Lattice constant a: calculated and measured

### Fe4Ta4Si7 (I4/mmm)
| source | value | notes |
|---|---|---|
| PBE | 12.54 Å | calculated |
| experiment | 12.591 Å | Co4Zr4Ge7 type |

### Zr2N2S (P-3m1)
| source | value | notes |
|---|---|---|
| r2SCAN | 3.619 Å | calculated |
| PBEsol | 3.593 Å | calculated |
| HSE06 | 3.604 Å | calculated |
| experiment | 3.605 Å | diffraction |

### HoB12 (Fm-3m)
| source | value | notes |
|---|---|---|
| PBEsol | 7.432 Å | calculated |
| experiment | 7.492 Å | cubic dodecaboride |
| experiment | 7.495 Å | UB12 type |

### tetragonal spinel GeCu2O4
| source | value | notes |
|---|---|---|
| r2SCAN | 5.571 Å | calculated |
| PBEsol | 5.583 Å | calculated |
| experiment | 5.593 Å | hausmannite type, X-ray diffraction |
| experiment | 5.594 Å | 50 K, neutron powder diffraction |